Within PET-MAD-S 1.6 (machine-learned potential), cubic InGeTe2 in Fd-3m, no. 227 is found to have a volume of 28 Å³ per atom. Within GGA-PBEsol, tetragonal Sc3HfAg4 in P4/mmm, no. 123 is found to have a volume of 19 Å³ per atom. AgC2N3 in Cmcm (-1% uniaxial strain along [001]) was studied in r2SCAN meta-GGA, where its volume equals 14 Å³ per atom. In the lab, unstrained AgC2N3 (Pnma) shows a volume of 14.53 Å³/atom (diffraction). Within r2SCAN+rVV10, monoclinic Ti2CoNiSi4 in Pm, no. 6 is found to have a volume of 13 Å³ per atom. Within r2SCAN meta-GGA, Y3MnAl3Pb2 in P-62m is found to have a volume of 23 Å³ per atom. triclinic Ag2CdSnSTe3 in P1, no. 1 was studied in PET-OMat-S (machine-learned potential), where its volume equals 32 Å³ per atom. Within DFT-LDA, hexagonal CaAl2Bi2 in P6_3/mmc, no. 194 is found to have a volume of 29 Å³ per atom. Within optPBE-vdW, BaCrF6 in Fm-3m (spins parallel) is found to have a volume of 22 Å³ per atom. In experiments on BaCrF6 (R-3m), the volume is 13.83 Å³/atom (diffraction). tetragonal Mg4In3Ga in P4/mmm, no. 123 was studied in GGA-PBEsol, where its volume equals 21 Å³ per atom. orthorhombic PbNb6S16 in Amm2, no. 38 was studied in GGA-PBEsol, where its volume equals 22 Å³ per atom. triclinic C6H12As2O8 in P-1, no. 2 was studied in HSE06+D3, where its volume equals 11 Å³ per atom. Within r2SCAN meta-GGA, hexagonal TiCo7 in P-6m2, no. 187 (+0.75% biaxial strain in the (0001) plane) (remark: doubtful) is found to have a volume of 11 Å³ per atom. Within GGA-PBEsol, monoclinic W4Ge3Si5 in Cm, no. 8 (+3.6% biaxial strain in the (010) plane) is found to have a volume of 15 Å³ per atom. C14 Laves phase TaCo2 (+0.5% biaxial strain in the (0001) plane) was studied in EAM (force field), where its volume equals 13 Å³ per atom. In experiments on unstrained TaCo2 (Fd-3m), the volume is 12.59 Å³/atom (diffraction). CrRuFeGa in F-43m was studied in SCAN, where its volume equals 13 Å³ per atom. Within r2SCAN meta-GGA, orthorhombic SrCaY4O8 in Amm2, no. 38 is found to have a volume of 15 Å³ per atom. Within GGA-PBEsol, rhombohedral FeCo2Ni2 in R3m, no. 160 (-0.75% biaxial strain in the (0001) plane) is found to have a volume of 10 Å³ per atom. Within r2SCAN meta-GGA, monoclinic BaMg2Si2O7 in C2/c, no. 15 (+2% uniaxial strain along [100]) is found to have a volume of 13 Å³ per atom. As measured, unstrained BaMg2Si2O7 (C2/c) has a volume of 13.19 Å³/atom (diffraction). tetragonal HfCuSiAs in P4/nmm, no. 129 was studied in DFT-LDA, where its volume equals 15 Å³ per atom. tetragonal Hg3SnSe2Te2 in P4/mmm, no. 123 was studied in PET-OMAD-S (machine-learned potential), where its volume equals 26 Å³ per atom. Within PET-MAD-S 1.6 (machine-learned potential), trigonal PbCdS2 in P3m1, no. 156 is found to have a volume of 30 Å³ per atom. trigonal TaSn3S2Se6 in P3m1, no. 156 (at 1.5 GPa) was studied in rev-vdW-DF2, where its volume equals 23 Å³ per atom. tetragonal CaPt2ZnGe in P4/nmm, no. 129 was studied in r2SCAN+D3(BJ), where its volume equals 18 Å³ per atom. Within Stillinger-Weber (force field), monoclinic Cd5Hg2STe6 in Cm, no. 8 is found to have a volume of 32 Å³ per atom.